DFT results

compound; symmetry; theory; remark; calculated VBM–CBM gap [eV]; experimental value
rhombohedral barium cerate; -; HSE06; -; 4.1; BaCeO3 (Pnma): band gap = 4.1 eV (optical absorption)
K2PdTeSe; Imm2; vdW-DF3-opt2; -; 0.6; -
BeGaNS; No. 29; r2SCAN; -; 3.5; -
RhSCl; P63mc; HSE06; -; 2.5; -
TlSbTe2; R-3m; r2SCAN+rVV10; without spin-orbit coupling; 0.2; -
PbHfGeO5; No. 2; HSE06; -; 4.5; -
BeSi2S; R3m; DD-RSH-CAM; -; 1.3; -
Ga11Ti2V11O48; No. 1; HSE06; -; 3.2; -